Within PBEsol+SOC, MgKCsSe2 (space group P-4m2) is found to have a computed smallest direct gap of 1.716 eV. Within PBE0@PBE, AgNaCl2 (space group P4/mmm) (+2.4% (110) biaxial strain, out-of-plane dimension fixed) is found to have a computed smallest direct gap of 5.438 eV. Within DFT-PBE, ordered Zr0.75Hf0.25O2 (space group Pmm2) (uniaxially strained by +3% along [001]) is found to have a computed smallest direct gap of 4.306 eV. Within PBE0@PBE, Tl3AsSe2S (space group Cm) (uniaxially strained by +1.6% along [001], zero transverse strain) is found to have a computed smallest direct gap of 2.250 eV. ordered Sc0.5In0.5N (space group R-3m) (uniaxially strained by +3% along [0001]) was studied in DFT-PBE, where its computed smallest direct gap equals 1.097 eV. An atomically thin sheet of indium(II) telluride (InTe) was studied in r²SCAN+rVV10, where its computed smallest direct gap equals 2.053 eV. ordered CsNbI1.5Br1.5 (space group Amm2) (-0.5% isotropic strain within the (001) plane) was studied in HSE06@PBE, where its computed smallest direct gap equals 1.647 eV. ordered GaP0.5As0.25Sb0.25 (space group Cm) ([100]–[010] shear strain: +2.25%) was studied in r²SCAN+rVV10, where its computed smallest direct gap equals 0.196 eV. cubic calcium titanium trioxide was studied in HSEsol, where its computed smallest direct gap equals 3.845 eV. As measured, CaTiO3 (orthorhombic perovskite, Pnma) has a smallest direct gap of 3.5 eV (Gamma-Gamma, approximate). ordered Al1.5Ga0.5O3 (space group R3) (under an applied pressure of 8 GPa) was studied in GW (G₀W₀@PBE), where its computed smallest direct gap equals 7.835 eV. Measurements on Al1.5Ga0.5O3 (alloy, R-3c) find a band gap of 7.88 eV (film, XPS energy-loss onset). Within PBE0@PBE, Zn2SO4 (space group P2/c) (+0.75% biaxial strain in the (001) plane) is found to have a computed smallest direct gap of 4.935 eV. Within DFT-PBEsol, hexagonal GaInO3 (in the LuGaO3 lattice) is found to have a computed smallest direct gap of 1.701 eV. Experimentally, unstrained GaInO3 (β-Ga2O3 type, C2/m) has a band gap of 3.3 eV (approximate). B6N5P (space group R3) (-1.2% isotropic strain within the (0001) plane) was studied in GW (G₀W₀@PBEsol), where its computed smallest direct gap equals 5.060 eV. Within HSE06@PBE, an atomically thin sheet of stannous selenide (SnSe) is found to have a computed smallest direct gap of 1.085 eV. Within PBE0@PBE, Bi2CaO4 (space group Cmcm) is found to have a computed smallest direct gap of 2.940 eV. Al2Ga4P3As3 (space group P1) (-1% uniaxial strain along [010]) was studied in HSEsol, where its computed smallest direct gap equals 2.172 eV. Within HSE06@PBE, ZrIn2PbO6 (space group R32) (under an applied pressure of 3 GPa) is found to have a computed smallest direct gap of 3.477 eV. Within DFT-PBEsol, Ti2SrSnO6 (space group P4mm) is found to have a computed smallest direct gap of 2.123 eV. WZ aluminium arsenide (-1% isotropic strain within the (10-10) plane) was studied in PBE0, where its computed smallest direct gap equals 3.070 eV. In the lab, unstrained AlAs (zinc blende, F-43m) shows a smallest direct gap of 2.9 eV (photoresponse of surface barrier contact). In2Ag2GeS6 (space group Cc) ([010]–[001] shear strain: +1.12%) was studied in DFT-PBEsol, where its computed smallest direct gap equals 0.736 eV. In the lab, unstrained In2Ag2GeS6 (monoclinic, Cc) shows a band gap of 1.96 eV. Within DFT-HSE06, BaSrTi2O6 (space group Fm-3m) is found to have a computed smallest direct gap of 3.175 eV. As measured, BaSrTi2O6 (alloy, Pm-3m) has a smallest direct gap of 3.96 eV (film, optical transmittance). Within DFT-r2SCAN, scandium orthotantalate (ScTaO4) (space group P21/c) (in the YTaO4 lattice) is found to have a computed smallest direct gap of 2.959 eV. 2H-aluminum monophosphide (-3.6% isotropic strain within the (11-20) plane) was studied in DFT-r2SCAN, where its computed smallest direct gap equals 2.516 eV. In the lab, unstrained AlP (zincblende, F-43m) shows a smallest direct gap of 3.63 eV (at zone centre, extrapolated to 0 K). Within DFT-PBEsol, magnesium titanium trioxide (MgTiO3) (space group Imma) is found to have a computed smallest direct gap of 1.926 eV. As measured, MgTiO3 (geikielite, R-3) has a band gap of 3.7 eV. Within DFT-PBE, ordered K0.5Rb0.5YCdAs2 (space group Cm) (-1.5% isotropic strain within the (001) plane) is found to have a computed smallest direct gap of 0.977 eV. Within DFT-HSE06, InSc2N3 (space group P-3m1) is found to have a computed smallest direct gap of 3.362 eV. ordered W0.5Mo0.5S2 (space group P-6m2) (under an applied pressure of 1.5 GPa) was studied in PBEsol0, where its computed smallest direct gap equals 2.916 eV. Experimentally, W0.5Mo0.5S2 (alloy, P63/mmc) at ambient pressure has a smallest direct gap of 1.86 eV (300 K, A exciton transition energy, exciton binding not added). AlGa2P3 (space group Cc) was studied in HSE06@PBE, where its computed smallest direct gap equals 2.714 eV. 1T-hafnium(IV) sulfide (space group P-3m1) was studied in HSE06@PBE, where its computed smallest direct gap equals 2.794 eV. Within mBJ, InBN2 (space group R3m) is found to have a computed smallest direct gap of 1.550 eV. Ba2SrTi3O9 (space group P4mm) was studied in DFT-PBE, where its computed smallest direct gap equals 2.359 eV. Within PBEsol+D3(BJ), γ-Si3N4 (space group Fd-3m) is found to have a computed smallest direct gap of 3.307 eV. Measurements on it find a band gap of 5.05 eV.